crystal & space group & system & experiment & method & theoretical band gap E_g [eV] \\
\hline
MoNi & - & (110)-oriented slab, roughly 11 Å in thickness, corresponding to a {100} face of the cubic parent & - & revPBE & 0.00 \\
PbSSeSn & R3m, rhombohedral & (11-20) surface, 6.4 Å thick film & - & r2SCAN+rVV10 & 0.41 \\
Ga3S2Se & C2/m, monoclinic & - & - & PBE+D3(BJ) & 1.21 \\
GaInSSe & R3m, rhombohedral & atomically thin sheet, 3-layer stack & - & PBE0@PBE & 2.23 \\
O4TiZr & C2/m, monoclinic & (100) surface, 10.1 Å thick film & bulk O4TiZr (alloy, Pbcn): band gap 3.65 eV (diffuse reflectance at room temperature) & HSE06 & 3.46 \\
phenacite-type Ge3N4 & - & - & - & HSE06@PBE & 3.64 \\
wolframite NiO4W & - & - & band gap 2.97 eV (wolframite) & HSE06 & 2.95 \\
rock-salt ClCs & Fm-3m, cubic & (110) surface, 7.3 Å thick film & bulk ClCs (Pm-3m): band gap 8.3 eV & HSE06 & 5.10 \\